Calculated properties

Fe5Si (space group P-3m1) was studied in PBEsol, where its bulk elastic modulus equals 230 GPa. Within WC, Zr2IrRu3 (space group R-3m) ((0001)-plane biaxial strain: +0.75%) (remark: doubtful: the average over energy may be far from the value at the Fermi level itself, and can even change the other way) is found to have a DOS within ~0.2 eV of EF of 1.162 states/eV per atom. C4Cl3CoO4Pb (space group R3) was studied in rVV10, where its G_VRH equals 4.57 GPa, its Young's modulus (Voigt–Reuss–Hill average) equals 12.00 GPa, its C11 equals 16.52 GPa, its C12 equals 8.21 GPa and its C13 equals 5.37 GPa. CaSn2 (space group R-3m) was studied in PET-MAD-S 1.6 (machine-learned potential), where its C44 equals 32.01 GPa, its Poisson's ratio (Hill) equals 0.203, its longitudinal wave speed cL in a polycrystal equals 3.982 km/s, its transverse wave speed cT in a polycrystalline solid equals 2.432 km/s and its Debye characteristic temperature from elastic data equals 252.6 K. Within PBEsol, Nb10Ge7 (space group P-31m) is found to have a DOS within ~0.4 eV of EF of 0.529 states/eV per atom, a G_VRH of 100.3 GPa, a Young's modulus (Voigt–Reuss–Hill average) of 255.9 GPa, a C11 of 346.2 GPa, a C12 of 123.4 GPa and a C13 of 108.8 GPa. Within HSE06, Gd3HfO (space group P-4m2) is found to have a magnetization M of 0.00 μ_B/atom. C9H5N (space group P-1) ((001)-plane biaxial strain: +1.5%) was studied in rVV10, where its strain energy Es equals 0.263 meV per atom and its mean biaxial stress (tension positive) equals 0.254 GPa. Within HSE06+D3, C6H4BrNO3 (space group P2_1/c) (under 3 GPa) is found to have a computed energy gap of 2.13 eV. Within r²SCAN+D3(BJ), CuInCl4 (space group C2/m) is found to have a density ρ of 3.910 g/cm^3, an average nearest-neighbor distance ⟨dNN⟩ of 2.512 Å, a unit-cell edge length a of 11.77 Å, a length of lattice vector b of 3.703 Å, a c lattice constant of 6.336 Å and a lattice angle β of the conventional cell of 100.2 °. Within PET-MAD-S 1.6 (machine-learned potential), Y6Ru4ZnCd (space group P4/mmm) (under uniaxial strain of -0.75% in the [001] direction) is found to have a mean atomic volume of 21.0 A^3/atom. Sn2GeSe6 (space group R-3) was studied in r²SCAN+rVV10, where its mean atomic volume equals 25.2 A^3/atom. La2PdZnAs2O2 (space group P-4m2) was studied in LAK (remark: doubtful: it includes the strain energy of another functional's geometry), where its formation energy per atom equals -2.03 eV/atom. Within PET-MAD-S 1.6 (machine-learned potential), Ti3WCu2 (space group P4/mmm) is found to have a formation energy per atom of -0.04 eV/atom. lead tetrabromide (space group C2/c) (under 8 GPa) was studied in r²SCAN+D3(BJ), where its hole effective mass (harmonic mean over directions) equals 0.426 mₑ. Zr2Ti3Ge4 (space group P2_1/c) (under 2 GPa) was studied in PBEsol, where its DOS within ~0.4 eV of EF equals 0.603 states/eV per atom. Within HSE06, Heusler Ni2CuSn (under uniaxial strain of +3% in the [110] direction) is found to have a mean atomic volume of 13.0 A^3/atom. Measurements on unstrained Ni2CuSn (Fm-3m) find a volume of 13.05 Å³/atom (diffraction).